Calculated properties

| Compound | Symmetry | System | Functional | Remark | Computed band-gap energy [eV] | experiment |
|---|---|---|---|---|---|---|
| W<sub>3</sub>S<sub>8</sub>O | Cmmm | pressure: 6 GPa | r2SCAN-L | - | 0.00 | - |
| Rb<sub>4</sub>SiCN<sub>4</sub> | C2/m | using the K<sub>4</sub>SiCN<sub>4</sub> cell parameters | DFT (r2SCAN) | - | 1.85 | - |
| Sr<sub>2</sub>Ir<sub>2</sub>AlSi | P4mm | -1.5% (001) biaxial strain | HSE12 | - | 0.00 | - |
| NaLiZnSnSe<sub>4</sub> | Pc | - | DD-r2SCANH | - | 3.07 | - |
| CsYS<sub>2</sub> | R-3m | - | WC | - | 2.04 | - |
| Sc<sub>2</sub>Te<sub>2</sub>S | C2/c | - | HISS+SOC | - | 0.65 | - |
| SrBaAsCl | R3m | - | DD-r2SCANH | - | 2.35 | - |
| N (elemental nitrogen) | Cmcm | uniaxial [010] strain of +3% | B1WC | - | 9.25 | N2 (Pa-3): optical gap = 8.5 eV (film, 6 K, VUV absorption) |
| BaNi<sub>2</sub>P<sub>2</sub> | I4/mmm | +1.2% (001) biaxial strain | vdW-DF3-opt1 | - | 0.00 | unstrained BaNi2P2 (122 type, I4/mmm): band gap = 0 eV (a metal, no gap) |
| ordered ZnS<sub>0.5</sub>Se<sub>0.5</sub> | P-4m2 | +2.4% (001) biaxial strain | optB88-vdW | - | 1.27 | - |
| Y<sub>2</sub>Sc<sub>2</sub>AlN<sub>5</sub> | R3m | uniaxial [1-100] strain of -2% | rev-vdW-DF2 | doubtful: the gap is so narrow that the bands may be crossed or inverted | 0.13 | - |
| AlB<sub>2</sub>P<sub>2</sub>Sb | P3m1 | - | DFT (r2SCAN) | - | 0.59 | - |